DFT results

Calculations on Zr5N6 (No. 12) with DFT-r2SCAN yield an E_form of -1.84 eV atom⁻¹.
With r2SCAN+rVV10, we obtain for a (010) slab of Al3MgNOF12 (No. 8) a surface energy of 0.77 J m-2.
Calculations on Sr2O2F2 (No. 12) with DFT-HSE06 yield a computed bandgap energy of 5.01 eV.
Calculations on Sc4NaB4O2N (No. 164) with DFT-r2SCAN yield a magnetic moment of 0.00 μB/atom.
Calculations on LiNdTe5Se (P21/m) with DFT-r2SCAN yield a majority-minus-minority spin polarisation of the current of 0.00 %, a min. plasma freq. over all directions of 0.17 eV, a highest Drude plasma frequency along any direction of 8.82 eV, a bulk resistivity times mean free path, ρ0λ of 14.6 10⁻¹⁶ Ω m², a ρλ along the best axis of 9.5 10⁻¹⁶ Ω m² and an rms Fermi velocity of 14.09 10⁵ m/s.
Calculations on ordered CdSb0.5As0.5 (No. 29) with r2SCAN+rVV10 yield an E_form of -0.11 eV atom⁻¹.
Calculations on a (100) slab of spinel Sc2ZnS4 with DFT-r2SCAN (remark: may be polar) yield a surface energy of 0.80 J m-2.
With DFT-r2SCAN, we obtain for ScCoB4 (Cmmm) a V/N of 8.6 Å³ per atom.
Calculations on Cu2CaO3 (No. 51) with r2SCAN+U yield a V/N of 11.9 Å³ per atom.
Calculations on MgMnGe (Pnma) with DFT-r2SCAN yield an elastic shear modulus of 40 GPa and a Young's modulus (Y) of 101 GPa.
With r2SCAN, harmonic, we obtain for Al4Ir3Os (No. 229) a min. optical phonon freq. at Γ (DFT-r2SCAN, neg. if imag.) of 132 cm⁻¹, a frequency of the top phonon branch at Γ at the r2SCAN level, ignoring LO-TO splitting of 356 cm⁻¹, a DFT (r2SCAN) frequency of the lowest-lying period-doubling lattice mode (imaginary taken as negative) of 101 cm⁻¹, a max. imag. phonon freq. (r2SCAN, listed as negative, 0 if none) of 0 cm⁻¹, a highest phonon frequency calculated with r2SCAN of 454 cm⁻¹ and an average phonon frequency ⟨ω⟩ calculated with r2SCAN of 237 cm⁻¹.
Calculations on Y5Si3 (No. 193) with r2SCAN+rVV10 yield a K0 of 77 GPa.
With DFT-HSE06, we obtain for β-VO5P a magnetic moment of 0.00 μB/atom.
Calculations on Mg2Ni2Al2O9 (P-3c1) (temperature: 300) with DFT-r2SCAN yield a lattice contribution to the c-axis thermal conductivity at room temperature from Boltzmann transport theory at the r2SCAN level of 19.41 W/(m K).
Calculations on ordered Hg0.5Cd1.5InAsS2 (No. 31) with DFT-HSE06 yield an E_form of -0.55 eV atom⁻¹.
Calculations on YTaRu4Sn2 (R-3m) with DFT-r2SCAN yield a magnetic moment of 0.00 μB/atom.
Calculations on AgNaSb2 (No. 33) with DFT-HSE06 yield a magnetic moment of 0.00 μB/atom.
Calculations on WErB4 (No. 55) with DFT-HSE06 (remark: 4f levels left out) yield a computed bandgap energy of 0.00 eV.
Calculations on Re12Tl3Rb6Cs3Te29Se (No. 146) with r2SCAN+rVV10 yield a BTE-calculated LTC along the a axis at room temperature using r2SCAN of 0.17 W/(m K), a κ_lat,b (300 K, BTE, r2SCAN) of 0.17 W/(m K), a Λ at κ_cum/κL = 0.5 (r2SCAN phonon BTE, 300 K) of 26.2 nm, an isotropic average of the lattice thermal conductivity tensor at room temperature without isotopic disorder (phonon Boltzmann equation, r2SCAN meta-GGA) of 0.18 W/(m K), a τ_4ph⁻¹/τ_tot⁻¹ for heat-carrying modes (r2SCAN-BTE, T = 300 K) of 14.0 % and a κL along the highest-κ direction at room temperature (r2SCAN, BTE) of 0.18 W/(m K).
With DFT-r2SCAN, we obtain for fcc Ga an E_form of 0.14 eV atom⁻¹.
With DFT-r2SCAN, we obtain for Ba3C6F5 (No. 156) a lowest plasma energy ħω_p over all polarisations of 0.03 eV, a principal plasma energy ratio ħω_p,mid/ħω_p,max of 1, an integrated solar absorptance A_sol of an optically flat surface of 58 %, a visible light transmittance of a film 10 nm thick of 99 %, a negative of the ratio of the real to the imaginary part of the permittivity at 633 nm of 0.84 and a R(633 nm) of 54 %.
Calculations on Y2C3N6 (No. 12) with DFT-HSE06 yield a computed bandgap energy of 3.61 eV.
With DFT-HSE06, we obtain for LSO (Lu2SiO5) a computed lowest direct bandgap of 6.25 eV and a computed Eg^SOC of 6.24 eV. In the lab, it shows an optical gap of 6.6 eV (8 K).
Calculations on hexagonal TaSi2 with DFT-r2SCAN yield a K0 of 196 GPa. Measurements on it find a bulk modulus of 192.5 GPa (295 K, resonant ultrasound spectroscopy).
With DFT-r2SCAN, we obtain for Sn5CrZn5N12 (No. 7) an E_form of -0.04 eV atom⁻¹.
Calculations on Au3Rb2 (No. 71) with DFT-r2SCAN yield an intrinsic (phonon-limited) resistivity along the easy transport direction at room temperature of 11.07 uOhm cm, an electrical resistivity anisotropy ratio (max/min) of 6.54, a phonon-limited resistivity at 77 K from the Ziman formula (r2SCAN) of 4.25 uOhm cm, a r2SCAN phonon-limited TCR at room temperature of 0.338 % per K, a Drude relaxation time at room temperature (r2SCAN) of 16.6 fs and a plasma energy ħω_p (r2SCAN) of 4.02 eV.
With DFT-r2SCAN, we obtain for W2ZrN4 (No. 58) an E_form of -1.07 eV atom⁻¹.
With r2SCAN+rVV10, we obtain for a (31-42) slab of CClF3 (No. 160) a surface energy of 0.08 J m-2.
With HSE06 with independent particles, at long wavelengths, we obtain for LuLi3At6 (No. 149) (wavelength: 193) a n(0) (HSE06, IPA) of 2.23 and a static birefringence Δn (HSE06, IPA) of 0.003.
With DFT-r2SCAN, we obtain for antifluorite Rh2P (wavelength: 248, thickness: 10) a CIE b* of -6, a C* (CIE L*C*h) of 7, an integrated solar absorptance A_sol of an optically flat surface of 40 %, a visible light transmittance of a film 10 nm thick of 28 %, a spectral width of the hyperbolic region of 0.00 eV and a reflectivity difference ΔR between polarisations at λ = 248 nm of 0 points.
With r2SCAN+rVV10, we obtain for Al2AgLiTe4 (No. 82) a K0 of 40 GPa.
With rev-vdW-DF2, we obtain for NbS2 (P63mc) a V/N of 19.4 Å³ per atom.